PBEsol gives Cd<sub>2</sub>HgS<sub>3</sub> (P3m1) a density of 5.763 g/cm³, a mean distance to the nearest neighbour of 2.531 Å, a lattice constant a of 4.141 Å, a lattice constant c of 10.12 Å and a mean distance from the Hg site to its 4 nearest neighbours of 2.544 Å.

In experiments on TiOs (Pm-3m), a = 3.077 Å (B2). PBEsol gives CsCl-type TiOs a density of 13.78 g/cm³, a mean distance to the nearest neighbour of 2.651 Å, a lattice constant a of 3.061 Å and a mean distance from the Os site to its 8 nearest neighbours of 2.651 Å.

In experiments on InCl (P213), the density is 4180 kg/m³ (298 K). r2SCAN gives InCl (Fm-3m) a density of 3.841 g/cm³, a mean distance to the nearest neighbour of 3.191 Å, a lattice constant a of 6.381 Å and a mean distance from the In site to its 6 nearest neighbours of 3.191 Å.

When BaCl2 (Fm-3m) is measured, a = 7.34 Å (fluorite). When BaCl2 (Pnma) is measured, the density is 3.9 g/cm³ (given as relative density). PBEsol gives cubic BaCl<sub>2</sub> (Fm-3m) a density of 3.638 g/cm³, a mean distance to the nearest neighbour of 3.137 Å, a lattice constant a of 7.244 Å and a mean distance from the Ba site to its 8 nearest neighbours of 3.137 Å.

Measurements on CaPd2P2 (I4/mmm) find a = 4.138 Å (powder X-ray diffraction). PBEsol gives CaPd<sub>2</sub>P<sub>2</sub> (I4/mmm) a density of 6.418 g/cm³, a mean distance to the nearest neighbour of 2.469 Å, a lattice constant a of 4.116 Å, a lattice constant c of 9.616 Å and a mean distance from the Ca site to its 16 nearest neighbours of 3.136 Å.

As measured, TaAl3 (I4/mmm) has a density of 6.889 g/cm³ (X-ray) and a = 5.433 Å (D0_22, enlarged cell, a is sqrt2 times conventional). PBEsol gives D022 TaAl<sub>3</sub> (I4/mmm) a density of 6.971 g/cm³, a mean distance to the nearest neighbour of 2.709 Å, a lattice constant a of 3.831 Å, a lattice constant c of 8.502 Å and a mean distance from the Ta site to its 12 nearest neighbours of 2.810 Å.

PBEsol gives Zn<sub>3</sub>CdTe<sub>4</sub> (P-43m) a density of 5.761 g/cm³, a mean distance to the nearest neighbour of 2.660 Å, a lattice constant a of 6.180 Å, a mean distance from Cd to its 4 nearest neighbours of 2.779 Å and a mean distance from Zn to its 4 nearest neighbours of 2.643 Å.

PBEsol predicts that Ba<sub>2</sub>AlTaO<sub>6</sub> (Fm-3m) has a density of 7.676 g/cm³, a mean distance to the nearest neighbour of 2.137 Å, a lattice constant a of 7.941 Å and a mean distance from the Al site to its 6 nearest neighbours of 1.965 Å.

As measured, LiZnSb (GaGeLi type, P63mc) has a density of 5.222 g/cm³. PBEsol predicts that LiZnSb (P4/nmm) has a density of 5.346 g/cm³, a mean distance to the nearest neighbour of 2.768 Å, a lattice constant a of 4.241 Å, a lattice constant c of 6.704 Å and a mean distance from the Li site to its 9 nearest neighbours of 3.000 Å.

In the lab, unstrained BAs (zincblende, F-43m) shows a density of 5.22 g/cm³ (300 K). PBEsol predicts that cubic BAs (+2.4% biaxial strain in the (001) plane) has a density of 5.035 g/cm³, a mean distance to the nearest neighbour of 2.095 Å, a shortest distance from B to its first shell of neighbours of 2.095 Å, a longest distance from B to its first shell of neighbours of 2.095 Å and a strain normal to the (001) plane of -1.271 %.

In experiments on ZnGa2S4 (I-4), the density is 3.8 g/cm³ (defect chalcopyrite, structure uncertain) and a = 5.274, c = 10.44 Å (defect chalcopyrite, 298 K, structure uncertain). PBEsol predicts that defect chalcopyrite ZnGa2S4 (I-4) has a density of 3.880 g/cm³, a mean distance to the nearest neighbour of 2.290 Å, a lattice constant a of 5.255 Å, a lattice constant c of 10.32 Å and a mean distance from the Zn site to its 4 nearest neighbours of 2.327 Å.

PBEsol predicts that Sc4C3 (R-3m) has a density of 3.270 g/cm³, a mean distance to the nearest neighbour of 2.178 Å, a lattice constant a of 3.730 Å, a lattice constant c of 27.29 Å and a mean distance from the Sc site to its 4 nearest neighbours of 2.285 Å.